First-principles data

- Ge₂In₂STe₄ (space group Cm, #8): PBEsol atomic volume 27.2 Å3/atom
- intermetallic AgAl₃ (space group Cmmm, #65), -0.8% [010] uniaxial strain: PET-OMAD-S (machine-learned potential) atomic volume 16.2 Å3/atom
- cubic GaP: PBE atomic volume 20.8 Å3/atom [lab value: volume 20.24 Å³/atom (diffraction)]
- wurtzite ZnSe (space group P63mc), -1% biaxial strain in the (0001) plane: PBE atomic volume 23.3 Å3/atom [lab value: unstrained ZnSe (P63mc): volume 22.39 Å³/atom (diffraction)]
- CaCd2P2 (space group P-3m1), at 3 GPa: PBE atomic volume 21.7 Å3/atom [lab value: CaCd2P2 (P-3m1) at ambient pressure: volume 22.28 Å³/atom (diffraction)]
- Li8VO6 (space group R-3): MACE-MPA-0 (machine-learned potential) atomic volume 8.6 Å3/atom
- Be₂Li₂SiS (space group P4mm, #99): PBE atomic volume 13.6 Å3/atom
- copper selenide CuSe₂ (space group Pnnm, #58), biaxially strained by -1.6% in the (001) plane: PBEsol atomic volume 18.6 Å3/atom [lab value: unstrained CuSe2 (Pnnm): volume 20.40 Å³/atom (diffraction)]
- lanthanum cadmium oxide La₂CdO₄ (space group I4/mmm, #139), under 4 GPa pressure: PBEsol atomic volume 14.8 Å3/atom
- Bi₂Na₂SO₃ (space group Imm2, #44), under 1 GPa pressure: PBE atomic volume 20.1 Å3/atom
- ZnPbSSe (space group P3m1), at 1.5 GPa: PBEsol atomic volume 26.6 Å3/atom
- indium gallium aluminum phosphide InGa₂Al₃P₆ (space group Cm, #8): SevenNet-l3i5 (machine-learned potential) atomic volume 21.7 Å3/atom